Simulation summary

| Formula | Symmetry | System | measured | Functional | Volume [Å³ per atom] |
|---|---|---|---|---|---|
| monoclinic Cd3ClI2P | Pm, No. 6 | - | - | PET-MAD-S 1.6+D3(BJ) (machine-learned potential) | 34 |
| tetragonal AsBaPRu2 | I4mm, No. 107 | - | - | rSCAN | 21 |
| M'-YTaO4 | P2/c | - | volume 12.21 Å³/atom (diffraction) | SevenNet-0+D3(BJ) (machine-learned potential) | 12 |
| tetragonal WRu intermetallic | P4/nmm, No. 129 | - | - | HSE06 | 15 |
| tetragonal ScIn4N5 (scandium indium nitride) | I-4m2, No. 119 | - | - | vdW-DF-cx | 16 |
| orthorhombic Cu2Se2SnTe2Zn | Fmm2, No. 42 | - | - | PBEsol | 25 |
| orthorhombic Zr2VGaN (zirconium vanadium gallium nitride) | Cmc21, No. 36 | - | - | PET-OMat-S (machine-learned potential) | 15 |
| monoclinic Ba4CoCuO6 (barium cobalt copper oxide) | C2/m, No. 12 | - | - | PET-OMat-S (machine-learned potential) | 18 |
| BaNiCl6 | R-3m | - | - | PET-OMAD-S (machine-learned potential) | 23 |
| rhombohedral Au2SnBr6 (gold tin bromide) | R-3, No. 148 | external pressure of 4 GPa | - | r²SCAN+D3(BJ) | 25 |
| monoclinic O2Te | C2, No. 5 | external pressure of 3 GPa | O2Te (P41212) at ambient pressure: volume 14.66 Å³/atom (diffraction) | BEEF-vdW | 15 |
| Sc2PdAu3 | P4mm | - | - | HISS | 18 |
| trigonal Ru2NiAl3 intermetallic | P-3m1, No. 164 | external pressure of 2.5 GPa | - | PET-OMat-S (machine-learned potential) | 13 |
| rhombohedral Be4Cd3S6Se | R3m, No. 160 | - | - | r2SCAN | 19 |
| orthorhombic GaScSe2Te | Imm2, No. 44 | - | - | PET-OMAD-S (machine-learned potential) | 25 |
| orthorhombic Y4HfZrP6 (yttrium hafnium zirconium phosphide) | Cmmm, No. 65 | - | - | r2SCAN | 21 |